Simulation summary

Compound  Space group  Case  experiment  Functional  Result
hcp In  -  -  In (I4/mmm): plasma energy = 10.9 eV (unrestricted Drude plus two-Lorentz fit)  r2SCAN  N(E) within ~0.2 eV of EF 0.463 states/eV per atom; mean Fermi speed 14.00 10⁵ m/s; directionally averaged bare plasma frequency 10.23 eV; ħω_p,ab 9.811 eV; bare c-axis plasma frequency ωp,c 11.03 eV; direction-averaged ρλ 7.391 10⁻¹⁶ Ω m²
Al4 Bi1 P1 Sb2  R3m, #160  -  -  PET-MAD-S 1.6 (machine-learned potential)  volume per atom 27.8 A^3/atom
Ca1 N2 Sn2  R-3m, #166  -  -  r2SCANh  calculated band-gap energy 1.88 eV
Bi4 Cd1 Ge2 Zn1  I-4, #82  -4.5% (001) biaxial strain  -  optB88-vdW  N(E) within ~0.2 eV of EF 0.165 states/eV per atom; strain-induced change in total energy 18.78 meV/atom; mean in-plane stress σ∥ (positive = tensile) -1.980 GPa
Cl5 Cs2 Sc1  P4/mmm, #123  -  -  N12-SX  calculated lowest direct bandgap 5.099 eV
Ag1 Au2 Ba1 Zn2  P-3m1, #164  -  -  MACE-MPA-0 (machine-learned potential)  compression modulus 49 GPa
Ru3 W1  P63/mmc, #194  -  -  HSE06  calculated band-gap energy 0.00 eV
SrRh2B2N  I4/mmm  -  -  MS2  calculated band-gap energy 0.00 eV
TlBiF4  P4/mmm  -  -  r2SCAN  heat of formation -2.38 eV per atom
As2 Ba1 Cr1 Cu1  I-4m2, #119  -  -  HSE06  calculated band-gap energy 0.00 eV
La1 O3 Sc1  R-3, #148  lattice parameters set to LaLuO3 values  La1 O3 Sc1 (Pnma): refractive index = 2.11 (film, ellipsometry at 400 nm)  PBEsol  wavenumber of the lowest-lying optical phonon at the Brillouin zone centre (negative if imaginary) 107.0 cm^-1; average high-frequency dielectric constant 4.768; long-wavelength index of refraction (isotropic average) 2.183; Δn (ne − no) -0.059
Na2AgAuTe2  P-6m2  -  -  MACE-MPA-0 (machine-learned potential)  compression modulus 30 GPa